According to GAM, Cu4ZnHgGe2S2Se6 (Cm) (+3% biaxial strain in the (001) plane) has a V/N of 25 A^3/atom.
According to BLYP, C54-TiSi2 has a V/N of 15 A^3/atom. Measurements on it find a volume of 14.14 Å³/atom (diffraction).
According to optB88-vdW, PtTa2Te5Se (No. 8) has a V/N of 28 A^3/atom.
According to DFT (PBEsol), CsCl-type NiTi (at 8 GPa) has a V/N of 13 A^3/atom. When NiTi (P21/m) at ambient pressure is measured, the volume is 13.68 Å³/atom (diffraction).